formula  symmetry  case  functional  result  lab value
hP12-WB2  -  -  r2SCAN  total solar absorptance of a smooth, flat surface 39 %; plasmonic quality factor −ε1/ε2 at 450 nm 0.00; R at 450 nm 43 %; variation of reflectance R with polarisation at 450 nm 11 points  -
monoclinic Na2SnTeO6  P21/c, no. 14  -  r2SCAN  calculated density 5.65 g cm⁻³; E_hull (compound itself excluded from the hull) 43 meV/atom; cohesive energy 4.11 eV per atom  -
tetragonal RuGa2Sn  P42/mnm, no. 136  -  r2SCAN  majority-minus-minority spin polarisation of the current 0.0 %; smallest unscreened plasma frequency for any polarisation direction 0.78 eV; highest Drude plasma frequency along any direction 1.27 eV; ρ0λ 105.9 10⁻¹⁶ Ω m²; product of bulk resistivity and mean free path along the most favourable axis 66.9 10⁻¹⁶ Ω m²; ρλ along the worst axis 149.5 10⁻¹⁶ Ω m²  -
antiperovskite Fe3NiN  -  -  r2SCAN  calculated density 7.47 g cm⁻³; E_hull (compound itself excluded from the hull) 54 meV/atom; cohesive energy 4.74 eV per atom  -
CaNH  Pnma  -  a symmetry test for piezoelectricity  maximum energy harvesting figure of merit e31,f²/ε 0.0 GPa; dh 0.0 pC/N; maximum shear-mode piezoelectric charge coefficient 0.0 pC/N; highest piezoelectric coupling k² for thickness-shear vibration 0.0 %  -
cubic LiRhPdGe  F-43m, no. 216  -  phonons alone in r2SCAN, at 300 K  r2SCAN electron mean free path at 300 K 18.9 nm  -
cubic WTcSb  F-43m, no. 216  -  r2SCAN, fully quasi-harmonic  mean linear thermal expansion coefficient at 300 K within the full quasi-harmonic approximation (r2SCAN) 5.8 ppm/K  -
trigonal HgSbO3  P-31m, no. 162  -  r2SCAN+rVV10  calculated band gap 1.3 eV  -
Rh2O3(II)-type Ga2O3  -  -  r2SCAN  calculated density 6.63 g cm⁻³; E_hull (compound itself excluded from the hull) 77 meV/atom; cohesive energy 4.85 eV per atom  Ga2O3 (C2/m): cohesive energy 4.94 eV per atom (heats of formation); Ga2O3 (α (corundum), R-3c): density 6.4762 g/cm³ (297 K, X-ray density)
tetragonal MoMnRh2  P4/mmm, no. 123  -  r2SCAN  majority-minus-minority spin polarisation of the current 0.0 %; smallest unscreened plasma frequency for any polarisation direction 5.34 eV; highest Drude plasma frequency along any direction 5.80 eV; ρ0λ 7.9 10⁻¹⁶ Ω m²; product of bulk resistivity and mean free path along the most favourable axis 7.8 10⁻¹⁶ Ω m²; ρλ along the worst axis 8.2 10⁻¹⁶ Ω m²  -
cubic Cu4Be3Al  Im-3m, no. 229  -  r2SCAN  spectral width of the transparent region above the lowest plasmon frequency 0.07 eV; width of the spectral range with hyperbolic behavior 0.00 eV; chroma 73; lightness L* 93; CIELAB red–green component -10; colour coordinate b* 72  -
alpha-LiAlO2  -  -  r2SCAN, for its lowest face  E_surf 1.12 J m-2; ionization potential of the surface 6.19 eV  -
cubic AgIn3  Pm-3m, no. 221  -  r2SCAN  magnetic moment per atom 0.0 μB per atom  -
tetragonal RbIn3  P4/nmm, no. 129  -  r2SCAN+rVV10  highest Drude plasma frequency along any direction 4.40 eV; ħω_p,max − ħω_p,min 2.48 eV  -
Rh6Cu3Al46  I4  -  r2SCAN  average volume per atom 16 Å3/atom  -
trigonal NaPo6Te2  P-3m1, no. 164  -  r2SCAN  average volume per atom 36 Å3/atom  -
Ca6SiN2Se  Cmmm  -  HSE06  average volume per atom 22 Å3/atom  -
triclinic Sb3AsO2S4  P1, no. 1  -  DD-r2SCANH with spin-orbit coupling  smallest vertical gap relative to the band gap Eg, both from DD-r2SCANH 0.00 eV  -
monoclinic KNH2  P21/m, no. 11  -  the Bethe-Salpeter equation (on r2SCAN's bands)  BSE binding energy of the lowest singlet exciton 0.959 eV; energy of the first bright exciton relative to the lowest singlet exciton 0.000 meV; total oscillator strength per unit volume of the lowest-energy bright exciton 1.40 per nm³; f_osc (first bright exciton, optimal polarization) 4.2 per nm³; exciton singlet–triplet splitting 253.0 meV  -
γ-SnF2  P41212  -  a symmetry test for polarity (on r2SCAN+rVV10's structure)  intrinsic coercive field 0.0 MV/cm  -
CsLiHfF6  P312  -  r2SCAN  formation energy per atom -3.7 eV per atom  -
cubic MgNbPt  F-43m, no. 216  -  PBE  formation energy per atom -0.3 eV per atom  -
tetragonal Li2In3  I41/amd, no. 141  -  r2SCAN  Ep,mid/Ep,max of the three principal plasma energies 1  -
triclinic ordered In0.5Ga0.5S  P-1, no. 2  -  r2SCAN+rVV10  calculated density 4.65 g cm⁻³; cohesive energy 3.65 eV per atom  -
scheelite-type LiScF4  -  pH: 7  a Pourbaix diagram (r2SCAN, with tabulated energies of ions and oxides)  Pourbaix decomposition energy at pH 7 and 1.23 V 0.18 eV per atom; fraction of non-O, non-H atoms dissolved or released as gas at pH 7 and 1.23 V 83 %; volume ratio of oxygen-containing solid products to the parent phase at pH 7 and 1.23 V 0.5  -
tetragonal CaCu2Ge2  I4/mmm, no. 139  -  PBEsol  300 K nanowire resistivity for a square cross section 8 nm on a side 15.7 μΩ-cm  -
MgIn2Se4  Imma  -  DD-RSH-CAM with spin-orbit coupling  offset of the lowest direct gap above the band gap calculated with DD-RSH-CAM 0.02 eV  -
cubic LiBa2CuH6  Fm-3m, no. 225  -  a calculation of effective masses (r2SCAN on HSE06's structure, without spin-orbit coupling)  lowest hole effective mass in any crystal direction 0.33 m0; largest principal effective mass of holes 0.33 m0; energy separation between the highest and second-highest valence bands at the VBM k-point 1.63 eV; minimum energy separation to the next conduction band for states near the CBM 2.68 eV; minimum VB1–VB2 splitting over states near the VBM 1.46 eV; larger of the average electron and hole effective masses in r2SCAN 0.50 m0  -
cubic PtBiSb  P213, no. 198  -  r2SCAN  magnetic moment per atom 0.0 μB per atom  -
orthorhombic Ca4BiTe2I  Cmmm, no. 65  -  r2SCAN+rVV10  formation energy per atom -1.6 eV per atom  -
trigonal LiCu2Zn2Ga  P-3m1, no. 164  -  PET-OMAD, Reuss's bound at 300 K, on a structure that the potential relaxed and DFT didn't  Reuss-averaged bulk modulus BR at 300 K (ML potential) 81.7 GPa  -
Na3Y(BO3)2  P212121  -  r2SCAN, Reuss's bound at 300 K  Reuss bulk modulus KR at 300 K (r2SCAN) 63 GPa  -